Computed values

Compound, Space group, System, Method, Remark, Result, experiment
Cd2Zn2Se3Te, "Pmm2, no. 25", "antimony-for-selenium substitution (Sb_Se) (site 2 of 2), 1 out of 12", r2SCAN, doubtful, total magnetization of the cell 0.353 μ_B; maximum site-projected spin moment 0.062 μ_B, -
tetragonal perovskite lead titanate, -, "nitrogen-for-oxygen substitution (N_O) (1-fold site), doped with 8.33% nitrogen", PBE, -, unit-cell parameter a 3.824 Å; cell length c 4.758 Å; average distance from the dopant site to its nearest neighbor 1.830 Å; change in average atomic volume -1.188 %, -
ordered Si0.5Sn0.5, "Cm, no. 8", -, PBEsol, -, density of states within about 0.2 eV of the Fermi energy 0.075 states/eV per atom, -
ZrTiSnSe6, -, two-dimensional structure, PBEsol, -, density of states within about 0.4 eV of the Fermi energy 0.189 states/eV per atom, -
hexagonal lanthanum chloride(0001), "P6_3/m, no. 176", d_slab = 6.5 Å, PBEsol, -, electron affinity 3.02 eV, -
CrGaO3, "R3c, no. 161", "neutral gallium antisite on the chromium site (Ga_Cr), 40-atom simulation cell", PBEsol, -, total magnetization of the cell 21 μ_B; maximum site-projected spin moment 2.823 μ_B, -
ScGe2SbTe5, "P3m1, no. 156", "iodine-for-tellurium substitution (I_Te) (next to 3 Sb), doped with 20% iodine", rev-vdW-DF2, -, unit-cell parameter a 4.114 Å; cell length c 18.21 Å; mean distance between the dopant and its 3 nearest neighbours 3.227 Å; change in average atomic volume 1.717 %, -
BiSbTa2Se8, -, two-dimensional structure, PBE, doubtful: it includes the strain energy of another functional's geometry, enthalpy of mixing from the two-dimensional end members SbTaSe4 and BiTaSe4 of the same structure type 0.830 meV/atom, -
CdBiO2Br, P21/m, "(010) surface, 6.3 Å film", HSE06, -, calculated Eg 4.06 eV, "CdBiO2Br (alloy, I4/mmm): band gap = 2.76 eV (nanostructure, diffuse reflectance)"
L11 PtPd, "R-3m, no. 166", "gold-for-platinum substitution (Au_Pt), 1 out of 16", r2SCAN, doubtful, density of states within about 0.4 eV of the Fermi energy 1.506 states/eV per atom, -
Cs4SnGeI7Cl5, "P1, no. 1", -, r2SCAN+D3(BJ)-ATM, -, electron effective mass m* 0.43 m_0, -
ZrTiO4, Pmn21, -, PBEsol, -, unit-cell parameter a 3.896 Å; lattice parameter b 6.241 Å; cell length c 9.275 Å; density 2.991 g/cm3; mean nearest-neighbour distance 1.885 Å; minimum atomic pair distance r_min 1.791 Å, "ZrTiO4 (orthorhombic, Pbcn): density = 5.15 g/cm³ (theoretical density from unit cell)"